DFT results

| Formula | Space group | System | Theory | Remark | Result | lab value |
|---|---|---|---|---|---|---|
| LaScAg2Cd2As4 | P3m1 | - | HSE | - | computed minimum direct band gap 1.020 eV | - |
| trigonal CdSb2O6 | No. 162 | - | PBE0@PBE | - | computed minimum direct band gap 4.340 eV | - |
| tetragonal MgSn3O4 | No. 107 | +1.2% shear, axes [110] and [001] | r²SCAN+D3(BJ) | - | computed minimum direct band gap 1.899 eV | - |
| Ga2B4As3Sb3 | P3m1 | - | evGW0@r²SCAN | - | computed minimum direct band gap 0.993 eV | - |
| CsRbSrH4 | Cmcm | - | r²SCAN0 | - | computed minimum direct band gap 4.891 eV | - |
| 27H-SiC | - | ε_[11-20] = +0.5%, uniaxial | HSE | - | computed minimum direct band gap 4.065 eV; elastic strain energy 0.395 meV/atom; tension-positive uniaxial stress 2.454 GPa | unstrained SiC (3C, F-43m): smallest direct gap 6.0 eV (298 K) |
| KAlSe2O8 | P-3m1 | at 8 GPa | GLLB-SC | - | computed minimum direct band gap 6.098 eV | - |
| monoclinic RuAsSe | No. 14 | in the FeAsSe lattice | HSE | - | computed minimum direct band gap 1.806 eV; directionally averaged hole effective mass (harmonic mean) 0.741 m_0 | - |
| trigonal Sn2BO3Br | No. 150 | in the Pb2BO3Br lattice | HSE | - | computed minimum direct band gap 3.709 eV; VRH shear modulus G 12.24 GPa; modulus of elasticity (Hill average) 31.64 GPa; elastic stiffness c11 63.10 GPa; elastic stiffness c12 35.17 GPa; elastic stiffness c13 7.19 GPa | - |
| triclinic Rb4In4As3P | No. 1 | in the K4In4As3P lattice | HSE | - | computed minimum direct band gap 1.454 eV; directionally averaged hole effective mass (harmonic mean) 0.976 m_0 | - |
| monoclinic In4SiS4 | No. 9 | - | GW (G0W0 from PBEsol) | - | computed minimum direct band gap 0.928 eV | - |
| monoclinic C6H4N2O | No. 14 | pressurized to 2 GPa | B1WC | - | computed minimum direct band gap 3.508 eV | - |
| Cs3RbSe2 | P-4m2 | - | HSE | - | computed minimum direct band gap 2.603 eV; directionally averaged hole effective mass (harmonic mean) 2.043 m_0 | - |
| Nb2O5 | Pnma | - | GGA-PBEsol | - | computed minimum direct band gap 3.043 eV | Nb2O5 (orthorhombic, Pbam): band gap 3.5 eV |
| tetragonal KLiZnS2 | No. 119 | - | HSE | - | computed minimum direct band gap 3.689 eV | - |
| CuBS2 | I-42d | +2.25% shear strain between [110] and [001] | HSE | - | computed minimum direct band gap 2.758 eV; elastic strain energy 1.860 meV/atom; shear stress component 1.880 GPa | unstrained CuBS2 (I-42d): band gap 3.61 eV (powder, UV-Vis diffuse reflectance) |
| trigonal ULa2O6 | No. 164 | - | DD-RSH-CAM | - | computed minimum direct band gap 4.601 eV | - |
| Mg2ZnO3 | I4/mmm | +1% biaxial strain in the (100) plane, other dimensions held | HSE06@PBE | - | computed minimum direct band gap 4.856 eV | - |
| hexagonal SbSeBr | No. 186 | in the SbSeCl lattice | HSE06+D3 | - | computed minimum direct band gap 1.358 eV; VRH shear modulus G 14.95 GPa; modulus of elasticity (Hill average) 38.34 GPa; elastic stiffness c11 65.57 GPa; elastic stiffness c12 26.23 GPa; elastic stiffness c13 15.09 GPa | - |
| monoclinic Tl2Cu2HfSe4 | No. 12 | - | PBEsol0 | - | computed minimum direct band gap 1.611 eV | - |
| orthorhombic C4H10N2O4 | No. 19 | - | HSE06+D3(BJ) | - | computed minimum direct band gap 6.713 eV | optical gap 5.1 eV (single crystal, UV-vis absorbance and diffuse reflectance edge) |
| monoclinic Ag2HfSe3 | No. 12 | pressurized to 3 GPa | HSE | - | computed minimum direct band gap 1.507 eV | - |
| KTlCdSiS4 | I222 | - | r²SCAN | - | computed minimum direct band gap 3.262 eV | - |
| monoclinic SnS2 | No. 14 | - | PBEsol+D3(BJ) | - | computed minimum direct band gap 1.881 eV | SnS2 (CdI2 type (C6), P-3m1): smallest direct gap 2.88 eV (direct transition, optical absorption) |
| hexagonal La2O3 | P-3m1 | - | r²SCAN+SOC | - | computed minimum direct band gap 4.337 eV | La2O3 (C-form, Ia-3): optical gap 5.6 eV (film, onset of strong absorption, UV absorption edge) |
| In2GaAs3 | P-4m2 | - | MS2 | doubtful: the gap is so narrow that the bands may be crossed or inverted | computed minimum direct band gap 0.077 eV | - |
| orthorhombic Sc2NbSbO8 | No. 65 | in the Sc2BiSbO8 lattice | HSE | - | computed minimum direct band gap 2.861 eV | - |
| orthorhombic GeS | - | +1.8% shear, axes [100] and [010] | HSE | - | computed minimum direct band gap 1.723 eV | unstrained GeS (Pnma): smallest direct gap 1.6 eV (single crystal, room-temperature absorption) |
| tetragonal Tl2TeO4 | No. 139 | - | GGA-PBEsol | - | computed minimum direct band gap 1.659 eV | - |
| Kr | Im-3m | - | r²SCAN+D4 | - | computed minimum direct band gap 8.066 eV | Kr (Fm-3m): band gap 11.6 eV (exciton series limit in absorption and reflection) |
| Zn4TeSSe2 | Cm | -2.4% uniaxial strain along [010] | GGA-PBEsol | - | computed minimum direct band gap 0.683 eV | - |
| trigonal InAl3P3As | No. 156 | - | r²SCAN+D3(BJ) | - | computed minimum direct band gap 2.084 eV | - |